Q: What does SevenNet-0 (machine-learned potential) give for AgLi$_{2}$AcBi$_{2}$ (P$\bar{3}$m1, no. 164) (remark: without LO-TO splitting)?
A: The ω$_{max}$(Γ) is 254 cm-1.

Task: estimate the PET-OMat-S (machine-learned potential) result for BaSrRhSn (R3m).
Answer: lowest ω$_{opt}$(Γ) (< 0 if imaginary) 53.53 cm-1

Q: What does SevenNet-0 (machine-learned potential) give for CdPb$_{4}$S$_{4}$Se (R3m, no. 160) (under uniaxial strain of +1.5% in the [11$\bar{2}$0] direction)?
A: The V/N is 26.4 Å3/atom.

Q: What does r2SCAN meta-GGA give for a two-dimensional (2D) nanosheet of ZrTe$_{2}$ (zirconium ditelluride)?
A: The calculated band gap E$_{g}$ is 0.00 eV.

Task: estimate the MACE-MPA-0 (machine-learned potential) result for CaV$_{2}$O$_{6}$ (calcium metavanadate) (P$\bar{3}$1m, no. 162) (remark: without LO-TO splitting).
Answer: ω$_{max}$(Γ) 701 cm-1
Experiment gives CaV2O6 (C2/m) a highest zone-centre phonon of 958 cm⁻¹ (powder, Raman spectroscopy).

Q: What does GGA-PBEsol give for ZrW$_{2}$AlC$_{4}$ (C2/m, no. 12)?
A: The V/N is 10.6 Å3/atom.

Task: estimate the GGA-PBEsol result for Sc$_{2}$Se$_{3}$ (scandium(III) selenide) (R$\bar{3}$, no. 148).
Answer: calculated band gap E$_{g}$ 0.79 eV
Experiment gives Sc2Se3 (Fddd) a band gap of 2.13 eV.

Q: What does r2SCAN meta-GGA give for NiVO4 (P2/c) (at 3 GPa)?
A: The electronic DOS in a window of about ±0.4 eV centered on the Fermi energy is 0.292 states/eV per atom, the electron spin polarization in an energy window around E$_{F}$ is 82.48 % and the maximum local spin moment is 0.904 μ_B.

Q: What does HSE06 hybrid DFT give for SnS (P21/m) (-1.5% biaxial strain in the (010) plane)?
A: The calculated band gap E$_{g}$ is 0.78 eV.
In the lab, unstrained SnS (orthorhombic (GeS-type, Pnma)) shows a band gap of 1.16 eV (single crystal, 20 K, x-polarised optical absorption).

Q: What does PBEsol+D3(BJ) give for LaSO (Cmce) (-2.4% biaxial strain in the (010) plane)?
A: The ΔE vs. the undeformed cell is 12.19 meV atom⁻¹ and the mean in-plane stress σ$_{∥}$ (positive = tensile) is -4.529 GPa.

Task: estimate the PET-MAD-S 1.6+D3(BJ) (machine-learned potential) result for ZnS (zinc sulphide) (P6$_{3}$mc, no. 186).
Answer: V/N 19.3 Å3/atom
As measured, it has a volume of 19.78 Å³/atom (16-layer polytype, diffraction).

Q: What does HSE06 hybrid DFT give for AgTlO$_{2}$ (R$\bar{3}$m, no. 166) (remark: doubtful)?
A: The calculated band gap E$_{g}$ is 0.25 eV.

Q: What does GGA-PBEsol give for Co$_{5}$Pd$_{2}$Ni$_{5}$ (C2/m, no. 12) (ε$_{biax}$ = -3% in the (010) plane, all other strains zero)?
A: The magnetic moment is 1.01 μB per atom.

Q: What does HSE06 hybrid DFT give for Ni2CoGaO6 (R3) (+3% biaxial strain in the (0001) plane, other dimensions held)?
A: The magnetic moment is 0.20 μB per atom.

Task: estimate the SevenNet-l3i5 (machine-learned potential) result for NiVGe (I4/mmm, no. 139).
Answer: c$_{11}$ 168.1 GPa, c$_{12}$ 144.5 GPa, c$_{13}$ 125.9 GPa, c$_{33}$ 282.5 GPa and c$_{44}$ -58.66 GPa

Q: What does HSE06 hybrid DFT give for La$_{4}$PdO$_{7}$ (C2/m, no. 12) (under uniaxial strain of -1% in the [001] direction)?
A: The longest center-to-vertex distance in the Pd coordination polyhedron is 2.028 Å and the average transverse strain is 0.258 %.